r2SCAN gives D019 Fe3Ga (ε = +2% along [0001], all other strain components zero) a DOS near E_F (about ±0.2 eV) of 0.492 states/eV per atom, a spin polarization P close to the Fermi level of -31.01 % and a largest on-site spin moment of 2.541 μB. Measurements on unstrained Fe3Ga (Fm-3m) find an ordered moment of 2.5 μB (for Fe).
MS1 predicts that HfMn2As2 (hafnium manganese arsenide) in No. 139 has a DOS near E_F (about ±0.2 eV) of 0.714 states/eV per atom.
PBEsol+SOC predicts that CoNi2Cu2Al5 intermetallic in No. 99 has a DOS near E_F (about ±0.2 eV) of 0.345 states/eV per atom, a largest on-site spin moment of 0.472 μB and a highest atom-resolved orbital moment m_L in absolute value of 0.022 μB.
TM predicts that Co2Al3 intermetallic in No. 139 (external pressure of 4.5 GPa) has a DOS near E_F (about ±0.2 eV) of 0.256 states/eV per atom, a spin polarization P close to the Fermi level of 64.93 % and a largest on-site spin moment of 0.614 μB.